GaAlBP3 (P3m1), at p = 4 GPa / DFT (r2SCAN) / a: 3.597 Å / c-axis length: 9.013 Å / crystallographic density Dx: 3.297 g cm⁻³ / average nearest-neighbor distance: 2.147 Å / shortest center-to-vertex distance in the P coordination polyhedron: 1.959 Å / longest P bond length in the first coordination shell: 2.315 Å
Y3Ru2Ni (P4/mmm) / SevenNet-0 (machine-learned potential) (remark: without LO-TO splitting) / highest Γ-point phonon frequency: 190 cm⁻¹
GeSiN2O (Cc) / PET-OMAD-S (machine-learned potential) (remark: without LO-TO splitting) / highest Γ-point phonon frequency: 980 cm⁻¹
YNbO4 (P2/c) / mTASK / directionally averaged hole effective mass (harmonic mean): 1.825 mₑ
SrTiF6 (R-3m) / HSE06+BSE / electron–hole binding energy of the lowest direct excitonic state: 3.014 eV / energy of the first bright exciton: 4.501 eV / index of refraction n at a wavelength of 589 nm accounting for electron-hole attraction: 1.651
TaCoNiCu (Pmmm) / hybrid DFT (HSE06) / calculated electronic band gap: 0.0 eV
CdAlAsS (R3m) / WC / lowest zone-centre optic mode frequency (negative when imaginary): 53.94 cm⁻¹
half-Heusler ZrRuTe, +1.6% strain applied along the [111] axis / WC / calculated min. direct gap: 1.054 eV
GdPd2In (Fm-3m), biaxially strained by +2% in the (001) plane / WC / magnetic moment: 1.8 μB per atom
Ta2Li (P21/m), at 20 GPa / r2SCAN+SOC / average DOS within approximately ±0.2 eV of the Fermi level: 0.788 states/eV per atom
In4AlN2As3 (R3m) / PET-OMAD-S (machine-learned potential) / lowest zone-centre optic mode frequency (negative when imaginary): 25.16 cm⁻¹
InTe-II, biaxially strained by -2.4% in the (111) plane / DFT (PBEsol) / cell volume per atom: 29 Å³ per atom [experiment: unstrained InTe (Fm-3m): volume = 29.22 Å³/atom (diffraction)]